{"formula": "trigonal CsTa₃O₆(SeO₃)₂", "sg": "P3̄m1", "xc": "AM05", "lattice parameter along the a axis [Å]": 5.549, "c lattice constant [Å]": 10.923, "expt.": "a = 5.515, c = 10.571 Å (293 K, diffraction)"}